{"compound": "tetragonal LuScZnIn", "space_group": "I4/mmm, no. 139", "method": "r2SCAN+SOC", "V/N [Å³/atom]": 21}
{"compound": "tetragonal TiW2", "space_group": "I4/mmm, no. 139", "method": "EAM (force field)", "V/N [Å³/atom]": 16}
{"compound": "Mg3ZnO4", "space_group": "I-42m", "method": "DFT (PBEsol)", "V/N [Å³/atom]": 12}
{"compound": "cubic BaPt4Zn", "space_group": "F-43m, no. 216", "method": "DFT (PBEsol)", "V/N [Å³/atom]": 19}
{"compound": "Zr2Au4ZnAl", "space_group": "P-3m1", "method": "PET-OMat-S (machine-learned potential)", "V/N [Å³/atom]": 19}
{"compound": "ScInCdAl", "space_group": "Pmmm", "method": "DFT (PBEsol)", "V/N [Å³/atom]": 20}
{"compound": "monoclinic Li2MgHfSe4", "space_group": "P2/m, no. 10", "method": "DFT (PBEsol)", "V/N [Å³/atom]": 20}
{"compound": "Hf4RhAg", "space_group": "P4/mmm", "method": "PET-MAD-S 1.6 (machine-learned potential)", "V/N [Å³/atom]": 20}
{"compound": "monoclinic Mg2RhAl2In", "space_group": "C2/m, no. 12", "method": "DFT-LDA", "V/N [Å³/atom]": 18}
{"compound": "tetragonal ordered GaP0.5As0.25Sb0.25", "space_group": "P-4m2, no. 115", "method": "DFT (PBEsol)", "V/N [Å³/atom]": 23}
{"compound": "NbSi2C3", "space_group": "I-4m2", "method": "DFT (PBEsol)", "V/N [Å³/atom]": 12}
{"compound": "orthorhombic ordered Si0.125Ge0.875", "space_group": "Pmm2, no. 25", "method": "optB88-vdW", "V/N [Å³/atom]": 24}
{"compound": "Al3BP3Sb", "space_group": "P3m1", "method": "OFR2", "V/N [Å³/atom]": 20}
{"compound": "tetragonal PbMg4SeTe4", "space_group": "I4/mmm, no. 139", "system": "4 GPa", "method": "LAK", "V/N [Å³/atom]": 26}
{"compound": "YZnNiSn2", "space_group": "I-4m2", "method": "SevenNet-0 (machine-learned potential)", "V/N [Å³/atom]": 21}
{"compound": "Na2LiCe3S6", "space_group": "C2/m", "method": "PET-OMat-S (machine-learned potential)", "V/N [Å³/atom]": 24}
{"compound": "orthorhombic MgSn2P2", "space_group": "Cmc2_1, no. 36", "method": "optB88-vdW", "V/N [Å³/atom]": 26}
{"compound": "orthorhombic Au2B", "space_group": "Pnnm, no. 58", "method": "r2SCAN-L", "V/N [Å³/atom]": 16}
{"compound": "BN", "space_group": "F-43m", "system": "-0.5% uniaxial strain along [111]", "lab value": "unstrained BN (F-43m): volume = 5.91 Å³/atom (diffraction)", "method": "DFT (r2SCAN)", "V/N [Å³/atom]": 6}
{"compound": "tetragonal MgAg2GeS4", "space_group": "I-42m, no. 121", "method": "DFT (PBEsol)", "V/N [Å³/atom]": 22}
{"compound": "tetragonal TaHfMoRh", "space_group": "P4mm, no. 99", "method": "optB88-vdW", "V/N [Å³/atom]": 17}
{"compound": "orthorhombic ordered Ga0.2Al0.8P0.2As0.8", "space_group": "Imm2, no. 44", "system": "6 GPa", "method": "GFN1-xTB (tight binding)", "V/N [Å³/atom]": 20}
{"compound": "zinc-blende GaAs", "system": "uniaxial strain ∥ [001]: +3%", "lab value": "unstrained GaAs (F-43m): volume = 22.59 Å³/atom (diffraction)", "method": "SCAN", "V/N [Å³/atom]": 23}
{"compound": "tetragonal BeAl2SiAs4", "space_group": "I-42m, no. 121", "method": "DFT (r2SCAN)", "V/N [Å³/atom]": 21}
{"compound": "tetragonal MoPtAl2", "space_group": "P4/mmm, no. 123", "method": "AM05+SOC", "V/N [Å³/atom]": 14}
{"compound": "orthorhombic CuSiO3", "space_group": "Pmma, no. 51", "system": "uniaxial strain ∥ [010]: +3%", "lab value": "unstrained CuSiO3 (R-3): volume = 15.50 Å³/atom (diffraction)", "method": "HSE06+D3(BJ)", "remark": "not the ground state", "V/N [Å³/atom]": 11}
{"compound": "tetragonal LaBiO2S", "space_group": "I4mm, no. 107", "method": "MACE-MPA-0+D3(BJ) (machine-learned potential)", "V/N [Å³/atom]": 18}
{"compound": "hexagonal YMgB4", "space_group": "P6/mmm, no. 191", "system": "1/1 superlattice", "method": "DFT-LDA", "V/N [Å³/atom]": 10}
{"compound": "orthorhombic La2CdPbO4Br2", "space_group": "Amm2, no. 38", "method": "DFT (r2SCAN)", "V/N [Å³/atom]": 22}
{"compound": "Y4Te3Se5", "space_group": "Fmm2", "method": "PET-MAD-S 1.6 (machine-learned potential)", "V/N [Å³/atom]": 25}
{"compound": "cubic Mg2YAg", "space_group": "F-43m, no. 216", "method": "optB86b-vdW", "V/N [Å³/atom]": 22}
{"compound": "triclinic ordered AuCd0.5Zn1.5Al0.5Ga0.5S4", "space_group": "P1, no. 1", "method": "BLYP+D3", "V/N [Å³/atom]": 21}